Simulation summary

AlFe (space group Imma)
functional: DFT (PBEsol)
unit cell dimension a: 2.997 Å
unit-cell parameter b: 3.983 Å
lattice parameter c: 8.165 Å

Fe5Cr4 (space group I4/mmm)
functional: r2SCAN meta-GGA
unit cell dimension a: 8.478 Å
lattice parameter c: 2.869 Å

Ga7As5Sb2 (space group Cm)
functional: r2SCAN meta-GGA
unit cell dimension a: 7.110 Å
unit-cell parameter b: 4.106 Å
lattice parameter c: 23.59 Å

NbSnS3Se (space group P3m1), As substituting for S (site 6 of 6), 1 in 18
functional: r2SCAN+D3(BJ)
unit cell dimension a: 3.565 Å
lattice parameter c: 23.91 Å
average bond length at the dopant site (3 nearest neighbors): 2.574 Å
relative variation of the volume per atom: 0.218 %

A15 BiNb3, Pb dopant on a Bi site (Pb_Bi), 1 in 8
functional: r2SCAN meta-GGA
unit cell dimension a: 5.352 Å
average bond length at the dopant site (12 nearest neighbors): 2.994 Å
relative variation of the volume per atom: 0.021 %

Ga3PAs2, film with its surfaces parallel to the (010) planes, about 10 Å thick ({10-10} on the underlying hexagonal axes)
functional: DFT (PBEsol)
unit cell dimension a: 3.939 Å
unit-cell parameter b: 6.483 Å
⟨dNN⟩: 2.376 Å
thickness t measured between outermost atomic centres: 8.457 Å

NiPdGeSi (space group Pmn2_1)
functional: r2SCAN meta-GGA
unit cell dimension a: 3.372 Å
unit-cell parameter b: 5.598 Å
lattice parameter c: 5.977 Å
mass density: 7.824 g cm⁻³
⟨dNN⟩: 2.384 Å
shortest interatomic distance: 2.345 Å

Pd2RuHf3 (space group P4/mmm)
functional: r2SCAN meta-GGA
unit cell dimension a: 3.216 Å
lattice parameter c: 10.26 Å
mass density: 13.29 g cm⁻³
⟨dNN⟩: 2.825 Å
shortest interatomic distance: 2.801 Å

Bi2SrBaLi2 (space group C2/m)
functional: HSE06 hybrid DFT
unit cell dimension a: 8.569 Å
unit-cell parameter b: 4.950 Å
lattice parameter c: 8.843 Å
mass density: 5.816 g cm⁻³
⟨dNN⟩: 3.097 Å
average distance from Sr to its 12 nearest neighbors: 3.495 Å

Al3Pt4MgCa2 (space group P-4m2), Pb dopant on a Mg site (Pb_Mg), 1 in 4
functional: r2SCAN meta-GGA
unit cell dimension a: 4.298 Å
lattice parameter c: 10.44 Å
average bond length at the dopant site (8 nearest neighbors): 2.894 Å
relative variation of the volume per atom: 2.284 %

rhombohedral BiBa2SbO6
functional: r2SCAN meta-GGA
unit cell dimension a: 6.080 Å
lattice parameter c: 14.73 Å
expt.: a = 6.057, c = 14.781 Å (diffraction)

ZnCd3S4 (space group Amm2)
functional: HSE06 hybrid DFT
unit cell dimension a: 4.071 Å
unit-cell parameter b: 8.166 Å
lattice parameter c: 11.57 Å

Pt3W (space group P6_3/mmc), Mo dopant on a W site (Mo_W), 1 in 6
functional: r2SCAN meta-GGA
unit cell dimension a: 5.527 Å
lattice parameter c: 4.618 Å
average bond length at the dopant site (12 nearest neighbors): 2.778 Å
relative variation of the volume per atom: -0.039 %

Cr2TiO4 (space group C2/c)
functional: HSE06 hybrid DFT
unit cell dimension a: 8.021 Å
unit-cell parameter b: 8.051 Å
lattice parameter c: 11.16 Å

SrRhZn (space group P4/nmm)
functional: r2SCAN meta-GGA
unit cell dimension a: 4.541 Å
lattice parameter c: 6.864 Å
mass density: 6.006 g cm⁻³
⟨dNN⟩: 2.714 Å
shortest interatomic distance: 2.532 Å

KMgH9C2O10 (space group P-1)
functional: r2SCAN meta-GGA
unit cell dimension a: 5.304 Å
unit-cell parameter b: 6.663 Å
lattice parameter c: 6.984 Å

AlZnNO (space group Pca2_1)
functional: HSE06 hybrid DFT
unit cell dimension a: 5.485 Å
unit-cell parameter b: 6.323 Å
lattice parameter c: 5.097 Å
mass density: 4.598 g cm⁻³
⟨dNN⟩: 1.869 Å
shortest interatomic distance: 1.822 Å

GeSiCSn (space group I2_12_12_1)
functional: r2SCAN meta-GGA
unit cell dimension a: 5.165 Å
unit-cell parameter b: 5.355 Å
lattice parameter c: 10.37 Å

ScPt2Ga7 (space group Fmmm), Sn substituting for Ga (12-fold site), 1 in 21
functional: r2SCAN meta-GGA
unit cell dimension a: 5.982 Å
unit-cell parameter b: 5.985 Å
lattice parameter c: 19.61 Å
average bond length at the dopant site (12 nearest neighbors): 2.992 Å
relative variation of the volume per atom: 1.641 %

CdZn5Te6 (space group Cm)
functional: r2SCAN meta-GGA
unit cell dimension a: 22.72 Å
unit-cell parameter b: 4.357 Å
lattice parameter c: 7.183 Å
mass density: 5.628 g cm⁻³
⟨dNN⟩: 2.658 Å
angle β between the conventional lattice vectors a and c: 90.05 degrees

Ti2Mg2SrO7 (space group Imm2)
functional: r2SCAN meta-GGA
unit cell dimension a: 3.959 Å
unit-cell parameter b: 16.52 Å
lattice parameter c: 4.071 Å

quaternary Heusler GaCoFeCr, Ni dopant on a Cr site (Ni_Cr), 1 in 8
functional: r2SCAN meta-GGA
remark: doubtful: the cells may be in different spin or electronic states, so their differences needn't come from the stated change
unit cell dimension a: 5.727 Å
average bond length at the dopant site (8 nearest neighbors): 2.464 Å
relative variation of the volume per atom: -2.367 %

ZrHfCS (space group P-3m1), Te dopant on a S site (Te_S), 1 in 8
functional: r2SCAN meta-GGA
unit cell dimension a: 3.424 Å
lattice parameter c: 12.26 Å
average bond length at the dopant site (6 nearest neighbors): 2.801 Å
relative variation of the volume per atom: 2.435 %

Pt4Ti4Ge3Si (space group Cm)
functional: r2SCAN meta-GGA
unit cell dimension a: 13.90 Å
unit-cell parameter b: 4.190 Å
lattice parameter c: 7.261 Å

Cs2Ge3Te5 (space group C2/m)
functional: r2SCAN meta-GGA
unit cell dimension a: 17.77 Å
unit-cell parameter b: 4.375 Å
lattice parameter c: 11.33 Å

chalcopyrite ZnSiP2 (space group I-42d), Mn substituting for Si, 1 in 10
functional: r2SCAN meta-GGA
unit cell dimension a: 5.352 Å
lattice parameter c: 10.60 Å
average bond length at the dopant site (4 nearest neighbors): 2.308 Å
relative variation of the volume per atom: 0.346 %

Ge7Si3 (space group Cm), P substituting for Si (site 1 of 3), 1 in 9
functional: r2SCAN meta-GGA
unit cell dimension a: 13.10 Å
unit-cell parameter b: 3.968 Å
lattice parameter c: 9.672 Å
average bond length at the dopant site (4 nearest neighbors): 2.413 Å
relative variation of the volume per atom: -0.113 %

PdMn7N2 (space group P4/mmm), Cl dopant on a N site (Cl_N), 1 in 8
functional: r2SCAN meta-GGA
unit cell dimension a: 4.044 Å
lattice parameter c: 8.069 Å
average bond length at the dopant site (6 nearest neighbors): 2.199 Å
relative variation of the volume per atom: 3.629 %

Zr2AgAl (space group P4/mmm), Tl substituting for Al, 1 in 8
functional: r2SCAN meta-GGA
unit cell dimension a: 3.071 Å
lattice parameter c: 8.309 Å
average bond length at the dopant site (12 nearest neighbors): 3.057 Å
relative variation of the volume per atom: 1.211 %

2H-CuYO2 (space group P6_3/mmc), Li dopant on a Cu site (Li_Cu), 1 in 8
functional: r2SCAN meta-GGA
unit cell dimension a: 3.525 Å
lattice parameter c: 11.37 Å
average bond length at the dopant site (2 nearest neighbors): 1.814 Å
relative variation of the volume per atom: -0.139 %

Ag3LiBr4 (space group I-42m), Zn dopant on a Li site (Zn_Li), 1 in 4
functional: r2SCAN meta-GGA
unit cell dimension a: 6.183 Å
lattice parameter c: 12.19 Å
average bond length at the dopant site (4 nearest neighbors): 2.484 Å
relative variation of the volume per atom: 0.959 %

Zn3CdS4 (space group P-4m2), As dopant on a S site (As_S) (next to 2 Cd and 2 Zn), 12.5% As
functional: r2SCAN meta-GGA
unit cell dimension a: 3.856 Å
lattice parameter c: 11.41 Å
average bond length at the dopant site (4 nearest neighbors): 2.495 Å
relative variation of the volume per atom: 1.458 %